formula	space group	method	remark	cell volume per atom [Å³/atom]	observed
aragonite-type lead(II) carbonate	-	HSEsol	-	13.2	volume 13.54 Å³/atom (diffraction)
dicesium carbonate	P2₁/c, No. 14	BLYP	-	24.1	volume 21.21 Å³/atom (diffraction)
Th3P4-type La₃Te₄	-	revPBE+D3	-	30.6	volume 31.88 Å³/atom (diffraction)
monoclinic CuMnO₂	-	optB86b-vdW	-	11.4	volume 11.38 Å³/atom (diffraction)
B1 lanthanum monoselenide	-	optB86b-vdW	-	27.9	volume 27.65 Å³/atom (diffraction)
CoSb2O6	P42/mnm	MS2	-	11.4	volume 11.14 Å³/atom (diffraction)
filled skutterudite CeRu₄P₁₂	-	LAK	-	15.7	-
K₃Ta₂AsSe₁₁	Cc, No. 9	BLYP	it relaxed far from the starting structure	33.7	volume 27.78 Å³/atom (diffraction)
bismuth tetrathiophosphate	Ibca, No. 73	PBE	-	25.4	volume 24.13 Å³/atom (diffraction)
PrB6	Pm-3m	HSE06+D3	-	9.8	volume 10.00 Å³/atom (diffraction)
D023 hafnium trialuminide	-	r²SCAN+D3	-	16.6	-
yttrium tetraboride	P4/mbm, No. 127	PET-OMATPES (a learned potential that was trained on r²SCAN), at its own relaxed structure and not DFT's	-	10.2	volume 10.16 Å³/atom (diffraction)
m-hafnium(IV) oxide	-	PBE	-	11.8	volume 11.53 Å³/atom (diffraction)
manganous iodide	P3̄m1, No. 164	revPBE	it relaxed far from the starting structure	48.7	-
rutile-type magnesium dihydride	-	PBE	-	10.2	volume 10.27 Å³/atom (diffraction)
orthorhombic YF3	Pnma	HSE06	-	12.2	volume 11.96 Å³/atom (diffraction)
diphosphorus pentaselenide	P2₁/c, No. 14	HSEsol	-	26.9	volume 26.97 Å³/atom (295 K, diffraction)
Bi2Ga4O9	Pbam	LDA	-	12.6	volume 12.27 Å³/atom (293 K, diffraction)
Pb₅S₂I₆	C2/m, No. 12	optB86b-vdW	-	35.7	volume 35.26 Å³/atom (diffraction)
Zr5Ge3	P63/mcm	PET-MAD (a learned potential that was trained on r²SCAN), at its own relaxed structure and not DFT's	-	19.9	-
C16 Zr₂Ni	I4/mcm, No. 140	HSE06+D3	-	17.3	volume 18.32 Å³/atom (diffraction)
lanthanum calcium oxoborate	Cm, No. 8	HSEsol	-	12.6	volume 13.01 Å³/atom (diffraction)
stephanite (Ag₅SbS₄)	-	AM05	-	20.5	volume 21.06 Å³/atom (diffraction)
calcium metavanadate	C2/m, No. 12	PBEsol	-	14.7	-
manganomanganic oxide	I4₁/amd, No. 141	revPBE+D3	D3 may have made this false	11.1	volume 11.21 Å³/atom (diffraction)
wurtzite-stannite Li₂CdGeS₄	-	RPBE	-	22.8	volume 21.10 Å³/atom (296 K, diffraction)
Tl₂TeBr₆	P4/mnc, No. 128	SCAN	-	33.4	volume 33.10 Å³/atom (diffraction)
A15 triniobium aluminide	-	MACE-MPA-0 (a learned potential that was trained on PBE), at its own relaxed structure and not DFT's	-	17.6	-
zinc telluride	F4̄3m, No. 216	BLYP	-	31.5	volume 28.08 Å³/atom (diffraction)
rutile germanium(IV) oxide	P4₂/mnm, No. 136	PBE+D3	-	9.6	volume 9.21 Å³/atom (diffraction)
Pd2ZrIn	Fm-3m	vdW-DF-cx	-	17.5	-
rhombohedral BiI3	R-3	OFR2	-	43.0	volume 42.23 Å³/atom (diffraction)